{"compound": "ScInS2", "space_group": "P63/mmc", "system": "-1.5% biaxial strain in the (0001) plane", "method": "PET-OMAD-S (machine-learned potential)", "volume [Å³ per atom]": 21.0}
{"compound": "Sr4PbO5", "space_group": "I4", "method": "TM", "volume [Å³ per atom]": 17.4}
{"compound": "Cr3Si-type Nb3Rh", "system": "-1% axial strain in the [110] direction", "method": "optPBE-vdW", "volume [Å³ per atom]": 17.2, "observed": "unstrained Nb3Rh (Pm-3n): volume 16.73 Å³/atom (diffraction)"}
{"compound": "ordered Ba0.25Sr0.75AgIn", "space_group": "Pm", "method": "GGA-PBEsol", "volume [Å³ per atom]": 27.1}
{"compound": "ordered Mg0.5Hg0.5S", "space_group": "R3m", "method": "LDA", "volume [Å³ per atom]": 23.2}
{"compound": "ordered AlAs0.2Sb0.8", "space_group": "R3m", "system": "under an applied pressure of 0.5 GPa", "method": "r²SCAN", "volume [Å³ per atom]": 27.9}
{"compound": "TiPt2Ni", "space_group": "P4/mmm", "method": "HSE", "volume [Å³ per atom]": 13.8}
{"compound": "zinc blende beryllium monosulfide", "system": "+2% equibiaxial strain in (110)", "method": "r2SCAN+D3(BJ)-ATM", "volume [Å³ per atom]": 14.7}
{"compound": "ordered K2PtSe1.5S0.5", "space_group": "C2", "method": "r2SCAN+SOC", "volume [Å³ per atom]": 26.4}
{"compound": "stannite Cu2HgGeS4", "space_group": "I-42m", "system": "-0.75% axial strain in the [110] direction", "method": "GGA-PBEsol", "volume [Å³ per atom]": 19.4, "observed": "unstrained Cu2HgGeS4 (I-42m): volume 19.84 Å³/atom (diffraction)"}
{"compound": "ordered Al0.5Ga0.5N", "space_group": "Pmn21", "method": "vdW-DF2", "volume [Å³ per atom]": 11.8}
{"compound": "Cs2SICl3Br2", "space_group": "Fmm2", "method": "r²SCAN", "volume [Å³ per atom]": 34.4}